Task: estimate the DFT-r2SCAN result for Ag₂PbSe₂ (P-3m1, #164) (remark: without LO-TO splitting).
Answer: highest phonon wavenumber at q = 0 (without LO–TO splitting) 162 cm⁻¹

Task: estimate the DFT-PBEsol result for AuBiS2 (R-3m) (remark: without LO-TO splitting).
Answer: highest phonon wavenumber at q = 0 (without LO–TO splitting) 395 cm⁻¹

Task: estimate the Tersoff (force field) result for SiGe (Amm2, #38) (sheared by +1.5% between the [100] and [001] axes) (remark: without LO-TO splitting).
Answer: highest phonon wavenumber at q = 0 (without LO–TO splitting) 499 cm⁻¹
As measured, Si0.5Ge0.5 (diamond-type random alloy, Fd-3m) has a highest zone-centre phonon of 490 cm⁻¹ (film, 300 K, Raman scattering).

Task: estimate the DFT (LDA) result for Ba3Y2S6 (I4/mmm) (remark: without LO-TO splitting).
Answer: highest phonon wavenumber at q = 0 (without LO–TO splitting) 380 cm⁻¹

Q: What does DFT-PBEsol give for Sr₃BrCl₅ (Amm2, #38) (in the Ba₃BrCl₅ lattice) (remark: without LO-TO splitting)?
A: The highest phonon wavenumber at q = 0 (without LO–TO splitting) is 192 cm⁻¹.

Q: What does DFT (LDA) give for Sn₂Ge₃C (Imm2, #44) (remark: without LO-TO splitting)?
A: The highest phonon wavenumber at q = 0 (without LO–TO splitting) is 641 cm⁻¹.

Task: estimate the DFT-r2SCAN result for AgInS2 (Pmn21) (remark: without LO-TO splitting).
Answer: highest phonon wavenumber at q = 0 (without LO–TO splitting) 360 cm⁻¹

Task: estimate the DFT-PBEsol result for PdVGeSi (Pmn2₁, #31) (remark: without LO-TO splitting).
Answer: highest phonon wavenumber at q = 0 (without LO–TO splitting) 386 cm⁻¹

Task: estimate the SevenNet-0 (machine-learned potential) result for InGa3N4 (R3m) (+1.5% shear strain between [1-100] and [11-20]) (remark: without LO-TO splitting).
Answer: highest phonon wavenumber at q = 0 (without LO–TO splitting) 653 cm⁻¹

Q: What does HSE06+D3 give for BCl₃ (P6₃/m, #176) (at a pressure of 3 GPa) (remark: without LO-TO splitting)?
A: The highest phonon wavenumber at q = 0 (without LO–TO splitting) is 961 cm⁻¹.

Task: estimate the DFT-PBEsol result for MoTa₅N₆ (P-6, #174) (remark: without LO-TO splitting).
Answer: highest phonon wavenumber at q = 0 (without LO–TO splitting) 685 cm⁻¹

Task: estimate the DFT-PBEsol result for Al₅N₂PAs₂ (R3m, #160) (at a pressure of 4 GPa) (remark: without LO-TO splitting).
Answer: highest phonon wavenumber at q = 0 (without LO–TO splitting) 702 cm⁻¹

Q: What does PET-OMAD-S+D3(BJ) (machine-learned potential) give for ScAlWO6 (P312) (remark: without LO-TO splitting)?
A: The highest phonon wavenumber at q = 0 (without LO–TO splitting) is 818 cm⁻¹.

Q: What does SevenNet-0 (machine-learned potential) give for WTiHfC₂ (R3m, #160) (remark: without LO-TO splitting)?
A: The highest phonon wavenumber at q = 0 (without LO–TO splitting) is 572 cm⁻¹.

Q: What does EAM (force field) give for TaTi₅ (P-62m, #189) (remark: without LO-TO splitting)?
A: The highest phonon wavenumber at q = 0 (without LO–TO splitting) is 278 cm⁻¹.

Q: What does MACE-MPA-0 (machine-learned potential) give for HfTe (I4₁md, #109) (remark: without LO-TO splitting)?
A: The highest phonon wavenumber at q = 0 (without LO–TO splitting) is 161 cm⁻¹.

Q: What does PET-OMAD-S (machine-learned potential) give for Mo₂TaN₃ (Amm2, #38) (remark: without LO-TO splitting)?
A: The highest phonon wavenumber at q = 0 (without LO–TO splitting) is 555 cm⁻¹.

Q: What does DFT-r2SCAN give for Mg₄KPAs₂ (P4/mmm, #123) (remark: without LO-TO splitting)?
A: The highest phonon wavenumber at q = 0 (without LO–TO splitting) is 328 cm⁻¹.

Task: estimate the DFT-r2SCAN result for Zn₂CdBe₃Te₆ (P3m1, #156) (remark: without LO-TO splitting).
Answer: highest phonon wavenumber at q = 0 (without LO–TO splitting) 482 cm⁻¹

Task: estimate the DFT-PBEsol result for Ni₂TiSc (P4/mmm, #123) (remark: without LO-TO splitting).
Answer: highest phonon wavenumber at q = 0 (without LO–TO splitting) 275 cm⁻¹

Task: estimate the HSE06+D3 result for AgNCO (Cmcm, #63) ((100) plane strained biaxially by +1%) (remark: doubtful: it relaxed to a cell whose proportions differ from the given one's by over 8%; without LO-TO splitting).
Answer: highest phonon wavenumber at q = 0 (without LO–TO splitting) 2290 cm⁻¹

Task: estimate the DFT-PBEsol result for LiSrP (P-6m2) (remark: without LO-TO splitting).
Answer: highest phonon wavenumber at q = 0 (without LO–TO splitting) 434 cm⁻¹

Task: estimate the SevenNet-l3i5+D3(BJ) (machine-learned potential) result for SnLi₂Cs₂O₄ (C2/m, #12) (remark: without LO-TO splitting).
Answer: highest phonon wavenumber at q = 0 (without LO–TO splitting) 628 cm⁻¹

Task: estimate the PET-OMAD-S (machine-learned potential) result for SnIrHfLi (F-43m, #216) (remark: without LO-TO splitting).
Answer: highest phonon wavenumber at q = 0 (without LO–TO splitting) 369 cm⁻¹

Q: What does DFT-PBEsol give for AuSc₃ (Pm-3n, #223) (remark: without LO-TO splitting)?
A: The highest phonon wavenumber at q = 0 (without LO–TO splitting) is 273 cm⁻¹.

Task: estimate the SG4 result for Hg2SnSiAs4 (I-4) (+1% biaxial strain in the (001) plane) (remark: without LO-TO splitting).
Answer: highest phonon wavenumber at q = 0 (without LO–TO splitting) 360 cm⁻¹

Task: estimate the MACE-MPA-0 (machine-learned potential) result for In₂Ba (Imma, #74) ((001) plane strained biaxially by +0.75%) (remark: without LO-TO splitting).
Answer: highest phonon wavenumber at q = 0 (without LO–TO splitting) 128 cm⁻¹

Task: estimate the PET-OMAD-S (machine-learned potential) result for PbGe₂Si₂ (R3m, #160) (remark: without LO-TO splitting).
Answer: highest phonon wavenumber at q = 0 (without LO–TO splitting) 366 cm⁻¹

Task: estimate the DFT-HSE06 result for Nb₂CuSb₃ (P-4m2, #115) ([001] axis strained by +1.5%, remaining dimensions unchanged) (remark: without LO-TO splitting).
Answer: highest phonon wavenumber at q = 0 (without LO–TO splitting) 222 cm⁻¹

Q: What does DFT-r2SCAN give for Cu₃BaO₄ (Cmmm, #65) ([001] axis strained by +4.5%, remaining dimensions unchanged) (remark: without LO-TO splitting)?
A: The highest phonon wavenumber at q = 0 (without LO–TO splitting) is 593 cm⁻¹.

Task: estimate the PET-OMAD-S (machine-learned potential) result for rock-salt YN (Fm-3m) (+1.5% biaxial strain in the (001) plane) (remark: without LO-TO splitting).
Answer: highest phonon wavenumber at q = 0 (without LO–TO splitting) 269 cm⁻¹

Q: What does DFT-r2SCAN give for YLa₃O₈ (Cm, #8) (in the YLu₃O₈ lattice) (remark: without LO-TO splitting)?
A: The highest phonon wavenumber at q = 0 (without LO–TO splitting) is 1102 cm⁻¹.